DFT results

Crystal, Space group, System, Functional, Remark, Atomic volume [Å³/atom], experimental value
rhombohedral CuLiCl2, R-3m, at 9 GPa, PW91, -, 14.8, -
In, Im-3m, -, DFT-LDA, -, 24.9, In (I4/mmm): volume = 25.49 Å³/atom (diffraction)
rhombohedral Ga3BSb4, R3m, -, GGA-PBEsol, -, 26.3, -
orthorhombic Ga6Cr6Zr, Immm, -, GGA-PBE, -, 14.4, -
hexagonal MoB2, P63/mmc, at 4 GPa, GGA-PBEsol, -, 8.9, MoB2 (P6/mmm) at ambient pressure: volume = 8.14 Å³/atom (diffraction)
corundum-type Ga2O3, -, -1% uniaxial strain along [0001], r2SCAN meta-GGA, -, 9.7, "unstrained Ga2O3 (C2/m): volume = 10.44 Å³/atom (273 K, diffraction)"
orthorhombic CuPS2, Pnma, -, PBE+D3(BJ), -, 17.5, -
Hg4ZnSe5, R3m, -1% biaxial strain in the (0001) plane, GGA-PBEsol, -, 27.3, -
orthorhombic W3NbS8, Imm2, -1% biaxial strain in the (010) plane, GFN1-xTB (tight binding), -, 16.6, -
CdHg2Se3, Cm, -, PET-OMAD-S (machine-learned potential), -, 28.6, -
rhombohedral Mg3PbS4, R3m, at 4 GPa, r2SCAN meta-GGA, -, 23.6, -
hexagonal WP, P63/mmc, "at 2.5 GPa, started as NiAs type", GGA-PBEsol, -, 14.1, WP (Pnma) at ambient pressure: volume = 14.39 Å³/atom (diffraction)
tetragonal MnCr2B2, P4/mbm, -, GGA-PBEsol, not the ground state, 8.5, -
monoclinic Pt3S2Se4, Cm, -1% uniaxial strain along [001], DFT-LDA, -, 18.2, -
zinc-blende GaAs, F-43m, -, PW91, -, 23.9, volume = 22.59 Å³/atom (diffraction)
orthorhombic CuCoGe2, Pmn21, +1% biaxial strain in the (100) plane, SevenNet-0 (machine-learned potential), -, 14.0, -
monoclinic MgBaF2I2, Cm, -, RPBE, -, 30.9, -
tetragonal BiO2, P42/mnm, at 2 GPa, LAK, -, 15.6, "BiO2 (P21/m) at ambient pressure: volume = 23.80 Å³/atom (298 K, diffraction)"
rhombohedral SnZn2GeO6, R3, +0.8% biaxial strain in the (0001) plane, GGA-PBEsol, -, 10.5, -
orthorhombic ZnK4P2, C2221, -, r2SCAN meta-GGA, -, 31.4, ZnK4P2 (R-3m): volume = 34.53 Å³/atom (diffraction)
tetragonal Ti2CaBaO6, P4/mmm, -1% uniaxial strain along [110], PET-OMAD-S (machine-learned potential), -, 11.9, -
tetragonal InScN2, P4/mmm, -, DFT-LDA, -, 11.7, -
monoclinic TaPb2LaO6, C2/m, +1.2% biaxial strain in the (001) plane, MACE-MPA-0 (machine-learned potential), -, 15.9, -
orthorhombic WNbGe2Si2, Amm2, -, r2SCAN meta-GGA, -, 14.8, -